Computed values

When cubic AlIrRuHf (space group F-43m, No. 216) is calculated with HSEsol (remark: doubtful), the electron effective mass is 0.21 electron masses.
We ran r2SCAN+D3(BJ) on orthorhombic P2S3 (space group Pnma, No. 62) (remark: without LO-TO splitting) and found that its highest zone-center phonon is 530 cm⁻¹.
When trigonal V3S2Se4 (space group P-3m1, No. 164) is calculated with r2SCAN+D3(BJ), the lowest optical phonon at the zone centre (negative if imaginary) is 25.97 cm⁻¹.
We ran BEEF-vdW on Ni3InSn2 (space group R32) and found that its density of states within about 0.4 eV of the Fermi level is 0.550 states/eV per atom.
When rhombohedral LuK2RbBr6 (space group R3, No. 146) is calculated with MACE-MPA-0 (machine-learned potential), the formation energy is -1.98 eV per atom.
We ran PET-OMat-S (machine-learned potential) on cubic LiNa7Te4 (space group P-43m, No. 215) and found that its bulk modulus is 19 GPa.
We ran HISS on monoclinic NbLaBa2O6 (space group C2/m, No. 12) and found that its volume is 15.9 Å³ per atom. As measured, it has a volume of 15.61 Å³/atom (300 K, diffraction).
We ran PBEsol on PtPbSbO6 (space group P312) and found that its elastic constant C33 is 85.08 GPa, its elastic constant C44 is 50.25 GPa, its Poisson's ratio (Hill average) is 0.276, its longitudinal speed of sound in a polycrystal is 4.362 km/s, its transverse speed of sound in a polycrystal is 2.425 km/s and its elastic Debye temperature is 337.7 K.
When B3 MgSe (+1.2% biaxial strain in the (001) plane) is calculated with PBEsol, the volume is 26.3 Å³ per atom.
When orthorhombic Al3P2As (space group Imm2, No. 44) is calculated with PBEsol, the hole mass (harmonic mean over directions) is 0.352 m_e, the shear modulus (Hill average) is 43.84 GPa, the Young's modulus (Hill average) is 111.6 GPa, the Poisson's ratio (Hill average) is 0.273 and the Vickers hardness (empirical estimate) is 6.619 GPa.
When Cd2HgZnS4 (space group Amm2) is calculated with Stillinger-Weber (force field), the lowest optical phonon at the zone centre (negative if imaginary) is 77.13 cm⁻¹.
We ran HSE06 on Heusler Fe2MnSi (+3.6% shear strain between [110] and [001]) and found that its calculated band gap is 0.00 eV.
When CsC2O2 (space group C2/m) (-2.4% uniaxial strain along [010]) is calculated with r2SCAN, the longest distance from Cs to its first shell of neighbours is 3.185 Å and the mean transverse strain is 1.113 %.
We ran PBEsol on tetragonal Pt3W (space group P4/mmm, No. 123) and found that its resistivity times mean free path, ρλ (in the basal plane) is 5.488 10⁻¹⁶ Ω m² and its resistivity times mean free path, ρλ (along c) is 11.95 10⁻¹⁶ Ω m².
We ran HSE06 on tetragonal InAuAgY (space group I-4m2, No. 119) and found that its calculated band gap is 0.00 eV.
When SrPbCdO2Br2 (space group Cm) (on the lattice of BaPbCdO2Br2) is calculated with HSE06, the calculated band gap is 3.92 eV.
When tetragonal Pb2Ni2BaO7 (space group I4/mmm, No. 139) is calculated with HSE06 (remark: not the ground state), the volume is 13.2 Å³ per atom.
When cubic InRh2Mg (space group Fm-3m, No. 225) is calculated with CHGNet 0.3.0 (machine-learned potential) (remark: without LO-TO splitting), the highest zone-center phonon is 169 cm⁻¹.
When moganite (SiO2) (space group C2/c, No. 15) (+1% biaxial strain in the (010) plane) is calculated with PBEsol, the volume is 13.3 Å³ per atom. In experiments on unstrained SiO2 (C2/c), the volume is 12.67 Å³/atom (298 K, diffraction).
We ran r2SCAN on cristobalite-type BPO4 (space group I-4, No. 82) (at 12 GPa) (remark: without LO-TO splitting) and found that its highest zone-center phonon is 1117 cm⁻¹.
When tetragonal SrGeSSe (space group P4/mmm, No. 123) is calculated with PBEsol, the bulk modulus is 57 GPa.
We ran MACE-MPA-0 (machine-learned potential) on cubic AlGaPdRu (space group F-43m, No. 216) (remark: without LO-TO splitting) and found that its highest zone-center phonon is 254 cm⁻¹.
When PtNiSi (space group P4/nmm) is calculated with HSE06, the density of states within about 0.2 eV of the Fermi level is 0.084 states/eV per atom.
We ran r2SCAN on orthorhombic GeO2 (space group Ima2, No. 46) (-2% uniaxial strain along [100]) and found that its static dielectric constant is 4.1. In the lab, unstrained GeO2 (P42/mnm) shows a static permittivity of 14.5 (single crystal, in the basal plane, infrared reflectance).
When Hf3SnSe6Te2 (space group P2/m) is calculated with LDA, the density of states within about 0.4 eV of the Fermi level is 0.214 states/eV per atom.
We ran SCAN on BaLaNi2As2 (space group P-3m1) (remark: doubtful: it includes the strain energy of another functional's geometry) and found that its formation energy is -0.99 eV per atom.
When orthorhombic Ga2ZnSiAs2P2 (space group Fmm2, No. 42) is calculated with r2SCAN+D4, the volume is 20.6 Å³ per atom.
We ran r2SCAN-L on orthorhombic Au2RbPSe4 (space group I222, No. 23) and found that its calculated smallest direct gap is 1.304 eV.
We ran r2SCAN on trigonal Pb2Ir4Cu3 (space group P-3m1, No. 164) and found that its density is 16.31 g/cm³, its mean distance to the nearest neighbour is 2.627 Å, its lattice constant a is 4.334 Å, its lattice constant c is 8.600 Å and its mean distance from the Pb site to its 8 nearest neighbours is 2.729 Å.
We ran HSE06 on tetragonal PtRh5 (space group P4/mmm, No. 123) and found that its lowest optical phonon at the zone centre (negative if imaginary) is 83.40 cm⁻¹.
We ran PBEsol on cubic IrNb3 (space group Pm-3n, No. 223) (+1% biaxial strain in the (001) plane, other dimensions held) and found that its density of states within about 0.2 eV of the Fermi level is 0.684 states/eV per atom, its energy relative to the unstrained cell is 5.869 meV/atom and its mean in-plane stress, positive in tension is 5.568 GPa.
When trigonal Mn2SiMoC4 (space group P3m1, No. 156) is calculated with r2SCAN (remark: without LO-TO splitting), the highest zone-center phonon is 758 cm⁻¹.